Within HSE06, rhombohedral RbSbF6 in R-3, rhombohedral is found to have a calculated least direct gap of 7.76 eV.

KTh2O2Te2Cl in P4/nmm was studied in HSE06, where its calculated least direct gap equals 1.21 eV and its calculated band gap with spin-orbit coupling equals 0.83 eV.

tetragonal KTlIn2Se4 in P4/mcc, tetragonal was studied in HSE06, where its calculated least direct gap equals 2.75 eV and its calculated band gap with spin-orbit coupling equals 2.42 eV.

trigonal La3Al5SiO14 in P3, trigonal was studied in HSE06, where its calculated least direct gap equals 5.84 eV.

Within HSE06, tetragonal Ga2Te3 in I-42d, tetragonal is found to have a calculated least direct gap of 1.27 eV.

tetragonal CaCu2SnSe4 in I-4, tetragonal was studied in r²SCAN, where its calculated least direct gap equals 0.35 eV and its calculated band gap with spin-orbit coupling equals 0.32 eV.

Y2Al25N27 in I-4m2 was studied in HSE06, where its calculated least direct gap equals 2.09 eV and its calculated band gap with spin-orbit coupling equals 2.08 eV.

LuMg2AuO4 in P-3m1 was studied in HSEsol, where its calculated least direct gap equals 3.31 eV, its calculated band gap with spin-orbit coupling equals 3.05 eV, its density equals 7.55 g/cm³ and its energy above competing phases equals 78 meV/atom.

Within HSE06, rhombohedral Rb2ScInSe4 in R-3m, rhombohedral is found to have a calculated least direct gap of 2.34 eV and a calculated band gap with spin-orbit coupling of 2.18 eV.

Within r2SCAN+rVV10, triclinic CsLi17VSb5S24 in P1, triclinic is found to have a calculated least direct gap of 1.98 eV.

Within HSE06, cubic TlTaF6 in Pa-3, cubic is found to have a calculated least direct gap of 6.75 eV.

Within HSE06, hexagonal Na2Si4O9 in P6_3/m, hexagonal is found to have a calculated least direct gap of 6.53 eV.

Ni9O14 in P-1 was studied in r2SCAN+U, where its calculated least direct gap equals 0.60 eV.

Mg12SbTe10I in Pmm2 was studied in HSE06, where its calculated least direct gap equals 2.50 eV and its calculated band gap with spin-orbit coupling equals 2.38 eV.

Within HSE06, hexagonal LaO(NO3) in P-62m, hexagonal is found to have a calculated least direct gap of 3.43 eV and a calculated band gap with spin-orbit coupling of 3.27 eV.

orthorhombic La3CuS5 in Pnma, orthorhombic was studied in HSE06, where its calculated least direct gap equals 1.84 eV and its calculated band gap with spin-orbit coupling equals 1.84 eV.

Within HSE06, monoclinic SiSeS in P2_1/c, monoclinic is found to have a calculated least direct gap of 3.59 eV.

Within HSEsol, triclinic Li2Sn3Br8 in P-1, triclinic is found to have a calculated least direct gap of 3.48 eV and a density of 4.27 g/cm³.

Within HSE06, triclinic Rb7LiHf22Te48 in P1, triclinic is found to have a calculated least direct gap of 0.38 eV.

Within HSE06, tetragonal Sn(SO4)F2 in P4/n, tetragonal is found to have a calculated least direct gap of 6.63 eV and a calculated band gap with spin-orbit coupling of 6.54 eV.

trigonal Ca2MgO3 in P-3m1, trigonal was studied in HSE06, where its calculated least direct gap equals 6.01 eV.

orthorhombic RbAuTiO3 in Imma, orthorhombic was studied in HSE06, where its calculated least direct gap equals 4.02 eV, its calculated band gap with spin-orbit coupling equals 3.83 eV, its density equals 4.18 g/cm³ and its energy above competing phases equals 80 meV/atom.

Bi2Sn2O7 in P41212 was studied in HSE06, where its calculated least direct gap equals 3.81 eV and its calculated band gap with spin-orbit coupling equals 3.31 eV. Experimentally, Bi2Sn2O7 (phase not stated) has an optical gap of 2.75 eV (Tauc plot, hydrothermal powder, UV-vis diffuse reflectance).

Within HSE06, La3Cu3Sb4 in I-43d is found to have a calculated least direct gap of 0.57 eV and a calculated band gap with spin-orbit coupling of 0.41 eV.

cubic Ba4W3S7 in Fm-3m, cubic was studied in HSE06, where its calculated least direct gap equals 1.49 eV and its calculated band gap with spin-orbit coupling equals 1.46 eV.

monoclinic Ag3VO4 was studied in HSEsol, where its calculated least direct gap equals 2.46 eV, its density equals 6.38 g/cm³ and its energy above competing phases equals -43 meV/atom.

Within r2SCANh, YGG (Y3Ga5O12) is found to have a calculated least direct gap of 5.22 eV, a density of 5.83 g/cm³ and an energy above competing phases of -49 meV/atom. As measured, it has a band gap of 6.6 eV (garnet, 298 K) and a density of 5.73 g/cm³ (garnet).

cubic NbPtIn in F-43m, cubic was studied in HSE06, where its calculated least direct gap equals 1.02 eV and its calculated band gap with spin-orbit coupling equals 0.94 eV.

ZnSc2Se4 spinel was studied in HSE06, where its calculated least direct gap equals 0.99 eV. In the lab, it shows a band gap of 1.35 eV (powder, diffuse reflectance).

Within HSE06, tetragonal AcVO3 in I4/mcm, tetragonal is found to have a calculated least direct gap of 2.79 eV, a density of 8.66 g/cm³ and an energy above competing phases of -142 meV/atom.

monoclinic MoO3 in C2, monoclinic was studied in r²SCAN, where its calculated least direct gap equals 2.96 eV. In the lab, MoO3 (orthorhombic alpha-MoO3, Pnma) shows a smallest direct gap of 3.2 eV (nanostructure, diffuse reflectance spectroscopy).

CaGe2O5 in Pbca was studied in HSE06, where its calculated least direct gap equals 4.34 eV.